PBE+D3(BJ) predicts that GaAl<sub>2</sub>B<sub>3</sub>N<sub>6</sub> (space group Cm, No. 8) has a minimum distance from B to its nearest neighbors of 1.448 angstrom and a distance from boron to the furthest atom in its first coordination sphere of 1.562 angstrom.
DFT-LDA gives MgZn<sub>4</sub>O<sub>5</sub> (space group I-4m2, No. 119) ((100) in-plane biaxial strain of -4.5%) an effective mass of electrons of 0.17 m₀.
DFT-LDA gives delta-H<sub>3</sub>AlO<sub>3</sub> an effective mass of electrons of 0.43 m₀.
DFT (PBE) gives RbCdScN2 (space group P-4m2) (on the lattice of RbMgScN2) an effective mass of electrons of 0.26 m₀.
SevenNet-0 (machine-learned potential) predicts that chalcopyrite CuGaSe<sub>2</sub> (space group I-42d, No. 122) (at a pressure of 4 GPa) (remark: without LO-TO splitting) has a highest optical phonon frequency at Γ of 239 cm⁻¹. Experiment gives CuGaSe2 (I-42d) at ambient pressure a highest zone-centre phonon of 257 cm⁻¹ (polarised infrared reflectivity).
r2SCAN meta-GGA gives a sheet of TaSe2 a density of electronic states g(E) within roughly 0.2 eV on either side of the Fermi level of 0.772 states/eV per atom.
PW91 gives W<sub>2</sub>MoO<sub>9</sub> (space group Cmmm, No. 65) ((001) in-plane biaxial strain of +1.6%) a mean atomic volume of 15.8 Å3/atom.
MACE-MPA-0 (machine-learned potential) predicts that MgAs<sub>2</sub>O<sub>6</sub> (space group Cmmm, No. 65) has a bulk modulus B<sub>0</sub> of 146 GPa.